First-principles data

| crystal | symmetry | system | experimental value | method | remark | result |
|---|---|---|---|---|---|---|
| scandium zinc gallium oxide (ScZnGaO4) | No. 160 | F-on-O substitution (next to 3 Sc and 1 Zn), 1 in 16 | - | SevenNet-l3i5 (machine-learned potential) | - | ΔE_sub 0.1 eV |
| Cd3 Hg1 S1 Te4 Zn1 | No. 1 | - | - | r2SCAN | - | theoretical density 6.019 g/cm^3; average nearest-neighbor distance 2.607 Å; Zn–neighbour distance averaged over the 4 closest atoms 2.584 Å; Cd–neighbour distance averaged over the 4 closest atoms 2.771 Å |
| magnesium cadmium mercury sulfide (Mg3Cd2HgS6) | No. 8 | neutral missing S atom (site 2 of 6), 36-atom cell | - | DD-RSH-CAM | - | calculated largest gap near EF 3.582 eV; calculated energy separation between the highest filled and lowest empty states 3.582 eV |
| Ga1 In3 S3 Te1 | No. 6 | neutral missing In atom (next to 1 Ga, 1 S and 4 Te), 32-atom cell, from the pure elements | - | PBEsol | - | formation energy 2.2 eV |
| LaRhPd2Al4 | R-3m | - | - | HSEsol | - | mean density of states in a window of roughly ±0.4 eV centred on EF 0.387 states/eV per atom |
| niobium tin sulfide (Nb6SnS8) | No. 147 | Cl-on-S substitution (4-fold site), 1 in 24 | - | PBEsol | - | mean density of states in a window of roughly ±0.4 eV centred on EF 0.340 states/eV per atom |
| BaAg2Al2 | P4/nmm | (100) surface, 9.2 Å film | - | r2SCAN | - | surface energy 0.8 J m⁻² |
| triclinic CuWO4(100) surface | - | 4.6 Å film | - | HSE06 | not the ground state | ionisation energy 6.5 eV |
| Zr3AgZn2 | P4/mmm | V substituting for Zr (13-fold site), 1 in 12 | - | WC | doubtful: it includes the strain energy of another functional's geometry | ΔE_sub 0.9 eV |
| rubidium niobium fluoride (Rb2NbF6) | No. 164 | O-on-F substitution, 8.33% O | - | r2SCAN | - | lattice parameter along the a axis 6.065 Å; unit-cell edge length c 4.739 Å; mean dopant–nearest-neighbour distance 1.755 Å; change in average atomic volume 0.764 % |
| CoNi4 intermetallic | No. 87 | (110) facet, 3.9 Å film | - | HSE06 | - | magnetic moment per atom 1.1 Bohr magnetons per atom |
| W | Im-3m | - | volume = 15.85 Å³/atom (diffraction) | r2SCAN | - | cell volume per atom 16 Å3/atom |
| montroydite (HgO) | - | Fe-on-Hg substitution, 1 in 16 | - | LDA | doubtful: the moment doesn't fit the electron count, so bands are partly filled on this k-mesh | net magnetic moment of the simulation cell (spin only) 4.798 μ_B; max. atomic spin moment ms 3.914 μ_B |
| C1 S1 V2 | No. 166 | - | - | HISS | - | mean density of states in a window of roughly ±0.4 eV centred on EF 0.379 states/eV per atom |
| potassium lanthanum titanium oxide (KLaTi2O6) | No. 38 | Se-on-O substitution (site 3 of 3), 1 in 24 | - | DD-PBE0 | - | calculated largest gap near EF 3.230 eV; calculated energy separation between the highest filled and lowest empty states 3.230 eV |
| ScAuIn intermetallic | No. 187 | (11-20) facet, 11.6 Å film | - | MGGAC | - | WF 4.3 eV |
| Sn2Si5C6Ge | R3m | - | - | r2SCAN | - | mean density of states in a window of roughly ±0.4 eV centred on EF 0.084 states/eV per atom |
| Al2 In1 P2 Sb1(100) surface | No. 44 | 12.3 Å film | - | PBEsol | - | electron affinity χ 4.4 eV |
| Ca2Cu3Zn intermetallic | No. 194 | (10-10) facet, 9.2 Å film | - | MACE-MPA-0 (machine-learned potential) | - | surface energy 0.6 J m⁻² |
| LaPdZn | P31m | Hf substituting for La, 1 in 9 | - | r2SCAN | - | ΔE_sub 1.0 eV |
| Fe5Co2Ni intermetallic | No. 139 | neutral Ni-on-Co antisite defect, 32-atom cell, from the pure elements | - | MACE-MPA-0 (machine-learned potential) | - | formation energy 0.2 eV |
| Ca3Ni4Cu4 | I-42m | Fe substituting for Cu, 1 in 12 | - | PET-OMat-S (machine-learned potential) | - | ΔE_sub 0.7 eV |
| YbCuSb | P63mc | (11-20) surface, 6.7 Å film | - | r2SCAN | doubtful: it includes the strain energy of another functional's geometry | surface energy 1.0 J m⁻² |
| Ag1 Bi1 Br2 S1 | No. 63 | As-on-S substitution, 1 in 6 | - | vdW-DF-cx | doubtful: it includes the strain energy of another functional's geometry | ΔE_sub 1.5 eV |
| Zr2Ag2In3Sn intermetallic | No. 69 | - | - | HSE06 | - | polycrystalline shear wave velocity 2.386 km s⁻¹; θD from elastic constants 287.7 K |
| C1 N2 Na2(010) surface | No. 12 | 19.8 Å film | - | MACE-MPA-0 (machine-learned potential) | - | surface energy 0.4 J m⁻² |
| Cu1 Ge1 P1 S1(11-20) surface | No. 160 | 3.7 Å film | - | SevenNet-l3i5 (machine-learned potential) | - | surface energy 0.4 J m⁻² |
| calcium platinum arsenide (CaPtAs) | No. 187 | Sr-on-Ca substitution, 12.5% Sr | - | TPSS | doubtful | mean density of states in a window of roughly ±0.4 eV centred on EF 0.396 states/eV per atom |
| As1 In2 Sb1 | No. 129 | - | - | LDA | - | mean density of states in a window of roughly ±0.4 eV centred on EF 0.389 states/eV per atom |
| BaCaZnNSb | P21/m | - | - | MACE-MPA-0 (machine-learned potential) | - | E_form -0.8 eV per atom |
| S1 Sb2 Sc3(11-20) surface | No. 164 | 7.8 Å film | - | HSE06 | - | WF 3.9 eV |
| In1 Sb1 Se3 | - | atomically thin sheet | - | HISS | doubtful | electron affinity χ 4.6 eV |